Computed values

| crystal | symmetry | method | remark | result | observed |
|---|---|---|---|---|---|
| CrAlPtSe4 | C2/m | r2SCAN+rVV10 | - | volume 22 Å³/atom | - |
| NbBiO4 | C2/c | r2SCAN+rVV10 | - | volume 13 Å³/atom | NbBiO4 (P-1): volume = 13.55 Å³/atom (diffraction) |
| orthorhombic YLaO3 | - | r²SCAN | - | net magnetic moment 0.0 μB/atom | - |
| Rh4Fe3MnO12 | P-6m2 | r2SCAN+U | - | bulk modulus 214 GPa | - |
| YAlAs2 | Amm2 | r2SCAN+rVV10 | - | volume 24 Å³/atom | - |
| Ni2La5SrN6 | P4/nmm | r²SCAN | the magnetic order is undecided | largest atomic moment 0.48 μB; magnetisation 0.06 T; size of the spin polarisation at Fermi level 79 %; lead of parallel spins over the best other order 1 meV per magnetic atom | - |
| Ru2TiO6 | P4_2/mnm | r2SCAN+U | - | formation energy -1.9 eV/atom | - |
| HgBrF2 | P21/c | r²SCAN | - | shear modulus 7 GPa; Young's modulus 17 GPa | - |